SnSeTe, 2D sheet / DFT (LDA) (remark: doubtful) / work function φ: 5.5 eV
wurtzite aluminium nitride (P6_3mc) / HSE06@PBE / computed min. direct gap: 5.380 eV; vs measured: band gap 6.2 eV (2H, 300 K)
MoSSe (P6_3mc) / HSE06@PBE / computed min. direct gap: 2.206 eV
vacancy-ordered double perovskite cesium hexachlorostannate(IV), +2.4% equibiaxial strain in (001) / DFT (r2SCAN) / conduction-band effective mass: 0.64 m_e
ordered Ba0.5Sr0.5Zr0.5Ti0.5O3 (Pmm2), -2.4% uniaxial deformation along [001] / LAK / conduction-band effective mass: 0.68 m_e
fluorite-type cobalt disilicide, +1.2% equibiaxial strain in (001) / DFT-PBE / density of electronic states g(E) within roughly 0.2 eV on either side of the Fermi level: 0.355 states/eV per atom / average Fermi velocity: 7.244 10⁵ m/s / strain energy per atom: 2.099 meV per atom / half-trace of the in-plane stress tensor (compression negative): 2.281 GPa
rubidium platinum palladium fluoride (Rb4PtPdF12) (R-3m), (0001)-plane biaxial strain: -2.4%, cell clamped out of plane / DFT-PBE / average nearest-neighbor distance: 2.201 Å / distance from fluorine to the closest atom in its first coordination shell: 1.947 Å / longest F–neighbour distance in the first coordination sphere: 1.967 Å
zirconium(IV) selenide (P-3m1), -4.5% uniaxial deformation along [11-20] / PBE+rVV10L / wavenumber of the lowest-lying optical phonon at the Brillouin zone centre (negative if imaginary): 107.7 cm⁻¹
ordered CuTa0.5Nb0.5S3 (Pmc2_1) / DFT-PBE / cell length a: 3.519 Å / b: 11.98 Å / lattice constant c: 9.624 Å / D_calc: 4.854 g cm⁻³ / average nearest-neighbor distance: 2.292 Å
tin lead silicide (Sn4PbSi3) (Pmm2) / PET-OMat-S (machine-learned potential) / B0: 44 GPa
cobalt platinum palladium silicide (CoPtPd2Si4) (Pm), +1% uniaxial deformation along [010] / DFT-PBEsol / mean atomic volume: 14 Å³/atom
monoclinic zirconium oxide / DFT-PBE / mean atomic volume: 12 Å³/atom; vs measured: volume 11.74 Å³/atom (diffraction)